Computed values

magnesium zinc selenide MgZnSe2 (R-3m) / DFT-PBEsol / E_f: -0.8 eV atom⁻¹
lithium fluoride LiF / DFT (LDA) / volume: 7 A^3/atom; vs lab value: volume 8.17 Å³/atom (diffraction)
Au, +2% biaxial strain in the (001) plane / DFT (LDA) / mean density of states in a window of roughly ±0.2 eV centred on E_F: 0.286 states/eV per atom / mean magnitude of the group velocity on the Fermi surface: 13.39 10⁵ m/s / directionally averaged bare plasma frequency: 8.902 eV / intraband plasma frequency ω_p (E ∥ ab): 8.909 eV / ħω_p,c: 8.888 eV / directionally averaged resistivity–mean free path product: 8.377 10⁻¹⁶ Ω m²; vs lab value: unstrained Au (Fm-3m): plasma energy 8.83 eV (optical constants), plasma energy 9.03 eV (Drude fit by eye to infrared optical constants), plasma energy 8.7 eV
GaAl2P2As (P3m1), +1% biaxial strain in the (0001) plane / PET-MAD-S 1.6 (machine-learned potential) / volume: 22 A^3/atom
Be2ZnCu3 intermetallic (P-3m1) / PET-OMAD-S (machine-learned potential) / volume: 11 A^3/atom
TiWAl2 (P4/mmm) / DFT-PBEsol / C44: 112.0 GPa / directionally averaged bare plasma frequency: 5.002 eV / intraband plasma frequency ω_p (E ∥ ab): 4.758 eV / ħω_p,c: 5.459 eV / directionally averaged resistivity–mean free path product: 10.65 10⁻¹⁶ Ω m² / ab-plane ρ × λ: 11.12 10⁻¹⁶ Ω m²
Ca6AsP2I3 (C2/m) / DFT-PBEsol / mean P–neighbor distance (6 nearest neighbors): 2.828 angstrom / mean As–neighbor distance (6 nearest neighbors): 2.880 angstrom
YAg2 intermetallic (I4/mmm), on the lattice of ScAg2 / rSCAN / mean density of states in a window of roughly ±0.2 eV centred on E_F: 0.344 states/eV per atom / mean magnitude of the group velocity on the Fermi surface: 6.472 10⁵ m/s